Calculated properties

## WRh3 (P63/mmc), +2% biaxial strain in the (0001) plane
SevenNet-l3i5 (machine-learned potential) results
V/N: 14.8 Å3/atom
measured: unstrained WRh3 (P63/mmc): volume 14.00 Å³/atom (diffraction)

## Cd3MgS3Se (P3m1, #156)
GGA-PBEsol results
V/N: 24.9 Å3/atom

## Li8HfO6 (R-3, #148)
PET-OMAD-S (machine-learned potential) results
V/N: 8.7 Å3/atom

## BaSc2SnO6 (R32), at 12 GPa
PET-OMat-S (machine-learned potential) results
V/N: 12.7 Å3/atom

## α-Zr (P63/mmc)
EAM (force field) results
V/N: 23.2 Å3/atom
measured: volume 23.28 Å³/atom (diffraction)

## pyrite-type MgTe2 (Pa-3), -1.5% biaxial strain in the (111) plane
LDA results
V/N: 27.4 Å3/atom
measured: unstrained MgTe2 (Pa-3): volume 28.89 Å³/atom (diffraction)

## ZrNbN2 (P4/mmm, #123), -0.5% (001) biaxial strain
GGA-PBEsol results
V/N: 11.0 Å3/atom

## W2MoN3 (Imm2, #44)
SevenNet-0 (machine-learned potential) results
V/N: 10.4 Å3/atom